{"compound": "triclinic GaO2H2F", "space_group": "P-1, no. 2", "method": "vdW-DF3-opt2", "cell volume per atom [Å3/atom]": 8.4}
{"compound": "monoclinic InAs3O6", "space_group": "P21, no. 4", "method": "HSE06", "cell volume per atom [Å3/atom]": 18.9}
{"compound": "Na3SrBi4OSe7", "space_group": "P1", "method": "r2SCAN+rVV10", "cell volume per atom [Å3/atom]": 26.5}
{"compound": "Li2ZnF4", "space_group": "P4122", "method": "r²SCAN", "cell volume per atom [Å3/atom]": 10.2}
{"compound": "Fe7Be6Al", "space_group": "P4/mmm", "method": "r²SCAN", "cell volume per atom [Å3/atom]": 10.0}
{"compound": "CoNi7Si8", "space_group": "P-1", "method": "r²SCAN", "cell volume per atom [Å3/atom]": 11.8}
{"compound": "tetragonal ThSrSbS", "space_group": "P4/nmm, no. 129", "method": "r2SCAN+rVV10", "cell volume per atom [Å3/atom]": 30.0}
{"compound": "monoclinic NH6Mg3AlSi3O12", "space_group": "P21, no. 4", "method": "r²SCAN", "cell volume per atom [Å3/atom]": 9.8}
{"compound": "orthorhombic intermetallic NiCuZn2", "space_group": "Pmmn, no. 59", "method": "r²SCAN", "cell volume per atom [Å3/atom]": 12.0}
{"compound": "tetragonal KY6O6 (potassium yttrium oxide)", "space_group": "I4/mmm, no. 139", "method": "r2SCAN+rVV10", "cell volume per atom [Å3/atom]": 24.3}
{"compound": "tetragonal CuHg2GaS4 (copper mercury gallium sulfide)", "space_group": "I-4, no. 82", "method": "r²SCAN", "cell volume per atom [Å3/atom]": 22.0}
{"compound": "orthorhombic La3PTe2", "space_group": "Immm, no. 71", "method": "r²SCAN", "cell volume per atom [Å3/atom]": 32.0}
{"compound": "D023 Pd3Mn", "observed": "volume 14.83 Å³/atom (diffraction)", "method": "r²SCAN", "cell volume per atom [Å3/atom]": 14.9}
{"compound": "cubic Cs2TlBiO3 (cesium thallium bismuth oxide)", "space_group": "P213, no. 198", "method": "HSE06", "cell volume per atom [Å3/atom]": 28.1}
{"compound": "trigonal LiSbTeO6", "space_group": "P-31c, no. 163", "method": "r²SCAN", "cell volume per atom [Å3/atom]": 12.2}
{"compound": "monoclinic CsNb4O10 (cesium niobium oxide)", "space_group": "C2/m, no. 12", "method": "r²SCAN", "cell volume per atom [Å3/atom]": 16.8}